With PET-OMAD-S (machine-learned potential), we obtain for orthorhombic Sc2InGaN4 [Pmm2] (+0.5% equibiaxial strain in (001)) an energy relative to the unstrained cell of 0.717 meV/atom and a mean in-plane stress, positive in tension of 2.057 GPa. As measured, HfS2 (P-3m1) has a = 3.62, c = 5.82 Å (CdI2 type) and a density of 6.03 g/cm³. With PBE+D3(BJ), we obtain for 1T-HfS2 a lattice constant a of 3.598 Å, a lattice constant c of 5.755 Å, a density of 6.242 g/cm³, a mean distance to the nearest neighbour of 2.536 Å, a shortest distance from S to its first shell of neighbours of 2.536 Å and a longest distance from S to its first shell of neighbours of 2.536 Å. With DFT (r2SCAN), we obtain for monoclinic RbFePBr [Cc] (+3% [001] uniaxial strain, lateral dimensions fixed) (remark: doubtful) a density of states within about 0.2 eV of the Fermi level of 0.550 states/eV per atom. Measurements on CrSBr (Pmmn) at ambient pressure find a density of 4.099 g/cm³ (single crystal, 294 K, X-ray density, single-crystal X-ray diffraction). Measurements on CrSBr (orthorhombic FeOCl-type, Pmmn) find a = 3.507, b = 4.748, c = 7.934 Å (160 K, Pmnm setting, neutron powder diffraction, on the paper's own axes). With rev-vdW-DF2, we obtain for orthorhombic CrSBr [Pmmn] (at p = 4 GPa) a lattice constant a of 3.478 Å, a lattice constant b of 4.672 Å, a lattice constant c of 7.297 Å, a density of 4.591 g/cm³, a mean distance to the nearest neighbour of 2.398 Å and a shortest distance from Cr to its first shell of neighbours of 2.362 Å. With DFT (PBEsol), we obtain for a sheet of W2SeTe3 (+0.75% biaxial strain in its plane) a mean distance to the nearest neighbour of 2.680 Å, a height between the outermost atoms of 4.146 Å, a shortest distance from Te to its first shell of neighbours of 2.692 Å and a longest distance from Te to its first shell of neighbours of 2.793 Å. Calculations on monoclinic Li3CrFe2O6 [C2/m] with PBE+U yield a volume of 9.3 Å³ per atom. Measurements on CuMnO2 (triclinic low-temperature crednerite (C-1 setting), P-1) at ambient pressure find an ordered moment of 3.03 μB (for Mn, 4 K, neutron powder diffraction). Calculations on triclinic CuMnO2 [P-1] (at p = 4.5 GPa) with DFT (PBE) yield a largest spin moment on one atom of 3.510 μB. In the lab, unstrained ZrRuSi (P-62m) shows a volume of 15.78 Å³/atom (diffraction). Calculations on hexagonal ZrRuSi [P-62m] (+1% equibiaxial strain in (11-20)) with PET-MAD-S 1.6 (machine-learned potential) yield a volume of 16.1 Å³ per atom. Calculations on Hf2TiN3 [C2/m] (-1% uniaxial strain along [001]) with WC yield a volume of 10.8 Å³ per atom. With DFT (r2SCAN), we obtain for monoclinic Mg2Zn3O5 [Cm] (+1.2% equibiaxial strain in (001)) a longest distance from O to its first shell of neighbours of 1.991 Å and a strain normal to the (001) plane of -1.610 %. Calculations on rhombohedral In5NP2As2 [R3m] with MACE-MPA-0 (machine-learned potential) yield a bulk modulus of 66 GPa. Experiment gives Ge (Fd-3m) a volume of 22.63 Å³/atom (diffraction). Calculations on R8 Ge [R-3] with DFT (LDA) yield a volume of 19.8 Å³ per atom. With DFT (r2SCAN), we obtain for rhombohedral FeNi3S8 [R-3] a density of states within about 0.4 eV of the Fermi level of 0.662 states/eV per atom. Calculations on InAl3B4N8 [Pmm2] (on the lattice of GaAl3B4N8) with PBE+D3(BJ) yield a mean distance to the nearest neighbour of 1.567 Å and a mean distance from the In site to its 3 nearest neighbours of 1.869 Å. Calculations on a two-dimensional structure of CoC2N2S2 (biaxial in-plane strain ε = +1%) with rSCAN yield a net magnetic moment of 0.14 μB per atom. With Tersoff (force field), we obtain for zinc-blende SiGe [F-43m] (+1.5% biaxial strain in the (001) plane, other dimensions held) an energy relative to the unstrained cell of 5.796 meV/atom and a mean in-plane stress, positive in tension of 2.818 GPa.